Q: What does r2SCAN give for orthorhombic Y2GeO5 (space group Cmc21, #36)?
A: The average volume per atom is 13.4 Å^3/atom.
Measurements on Y2GeO5 (C2/c) find a volume of 14.09 Å³/atom (300 K, diffraction).

Q: What does rVV10 give for V2CP2 (space group C2/m)?
A: The lattice parameter a is 5.277 angstrom, the lattice constant b is 3.045 angstrom, the unit-cell parameter c is 7.624 angstrom, the density is 4.897 g/cc, the mean nearest-neighbour distance is 2.228 angstrom and the average distance d_avg from P to the 3 nearest atoms is 2.455 angstrom.

Q: What does MACE-MPA-0 (machine-learned potential) give for MnCoIrSn (space group Pmmm)?
A: The Hill shear modulus is 62.89 GPa, the aggregate Young's modulus Y (VRH) is 169.9 GPa, the isotropic Poisson ratio (VRH) is 0.351, the longitudinal wave velocity of the polycrystalline aggregate is 4.771 km s⁻¹, the polycrystalline transverse sound velocity is 2.288 km s⁻¹ and the Debye temperature from elastic constants is 312.8 K.

Q: What does HSEsol+SOC give for BaCaIr2Ge6 (space group Amm2) (at 3 GPa)?
A: The calculated band-gap energy is 0.00 eV.